Computed values

| crystal | symmetry | case | method | remark | result | measured |
|---|---|---|---|---|---|---|
| GeTa2C2Sn | P3m1 | +1% biaxial strain in the (0001) plane, other dimensions held | r²SCAN | - | DOS near E$_{F}$ (about ±0.2 eV) 0.494 states/eV per atom | - |
| SnCd3Se2Te2 | Pm | on the lattice of SnGe3Se2Te2 | rVV10 | - | mean NN distance 2.893 angstrom; Cd-site bond length averaged over the 3 nearest neighbours 2.953 angstrom | - |
| Zr$_{2}$HfSr$_{3}$O$_{9}$ | P4/mmm | - | CHGNet 0.3.0 (machine-learned potential) | - | bulk elastic modulus 159 GPa | - |
| Cd$_{2}$Sn$_{2}$Se$_{3}$Te | P4/mmm | - | GGA-PBEsol | - | V/N 25.5 Å³/atom | - |
| Cd$_{3}$SeTe$_{2}$ | P$\bar{3}$m1 | - | GGA-PBEsol | - | crystal density 7.299 g/cm3; mean NN distance 2.917 angstrom; cell parameter a 4.136 angstrom; cell length c 10.31 angstrom; Cd-site bond length averaged over the 6 nearest neighbours 2.943 angstrom | - |
| Pt$_{2}$Ge | Pnma | - | GGA-PBE | - | DOS near E$_{F}$ (about ±0.4 eV) 0.254 states/eV per atom | - |
| H$_{4}$MnO$_{2}$Cl$_{2}$ | C2/m | - | GGA-PBE | - | crystal density 2.137 g/cm3; mean NN distance 1.386 angstrom; cell parameter a 7.981 angstrom; b lattice parameter 8.680 angstrom; cell length c 3.747 angstrom; conventional unit-cell parameter β 104.2 ° | density 2.272 g/cm³ (pycnometry), a = 7.406, b = 8.803, c = 3.688 Å (298 K, X-ray powder diffraction, on the paper's own axes) |
| CoNiAl | F-43m | - | GGA-PBEsol | - | magnetization M 0.53 μ_B/atom | - |
| AlGa$_{2}$As$_{3}$ | P3m1 | - | PET-MAD-S 1.6 (machine-learned potential) | - | V/N 22.9 Å³/atom | - |
| TaLaPb$_{2}$O$_{6}$ | Amm2 | - | SevenNet-0 (machine-learned potential) | - | lowest optical phonon frequency at Γ (imaginary shown as negative) 35.06 cm^-1 | - |
| PtHfSi$_{2}$ | Pmn2$_{1}$ | -3.6% equibiaxial strain in (001) | GGA-PBE | - | V/N 15.3 Å³/atom | - |
| LiSiH$_{3}$O$_{3}$ | Pna2$_{1}$ | - | PBE+D3 | doubtful: it includes the strain energy of another functional's geometry | formation energy from the elements -1.39 eV atom⁻¹ | - |
| NbYC$_{2}$ | R$\bar{3}$m | - | PET-OMat-S (machine-learned potential) | - | lowest optical phonon frequency at Γ (imaginary shown as negative) 134.9 cm^-1 | - |
| Ba2PbSnO6 | P4/mmm | +1% biaxial strain in the (001) plane, other dimensions held | GGA-PBEsol | - | E(ε) − E(0) 2.678 meV atom⁻¹; mean biaxial stress (tension positive) 3.074 GPa | - |
| Cu$_{2}$NbTi | P4mm | - | r²SCAN | - | formation energy from the elements -0.01 eV atom⁻¹ | - |
| ilmenite-type TaLiO$_{3}$ | R$\bar{3}$ | - | MACE-MPA-0 (machine-learned potential) | - | lowest optical phonon frequency at Γ (imaginary shown as negative) 105.7 cm^-1 | - |
| AlGaInN$_{3}$ | Cm | - | GGA-PBEsol | - | calculated bandgap 1.28 eV | - |
| Ta$_{2}$Sn$_{2}$Pb$_{4}$O$_{13}$ | Imm2 | - | GGA-PBE | - | V/N 14.7 Å³/atom | - |
| GeSi$_{3}$O$_{8}$ | C2/m | ε$_{biax}$ = +1% in the (001) plane, all other strains zero | GGA-PBEsol | - | mean NN distance 1.790 angstrom; d$_{min}$(O–first shell) 1.774 angstrom; maximum distance from O to its first-shell neighbors 1.913 angstrom | - |
| ZrPI | - | isolated sheet | HSE06@PBE | - | calculated bandgap 2.49 eV | - |
| ZnGaInO$_{4}$ | R3m | -1.5% uniaxial strain parallel to [0001] | LDA | - | calculated smallest direct gap 1.143 eV | unstrained ZnGaInO4 (R-3m): band gap 3.27 eV (powder, optical gap) |
| ZrHfGeSiO$_{8}$ | I$\bar{4}$ | - | RPBE | - | formation energy from the elements -2.61 eV atom⁻¹ | - |
| AlScLa$_{2}$O$_{6}$ | R$\bar{3}$ | with the lattice vectors of La$_{2}$LuAlO$_{6}$ | HSE06 | - | calculated smallest direct gap 6.185 eV | - |
| SiGe | Cm | -1.6% equibiaxial strain in (010) | GFN1-xTB (tight binding) | - | V/N 22.6 Å³/atom | - |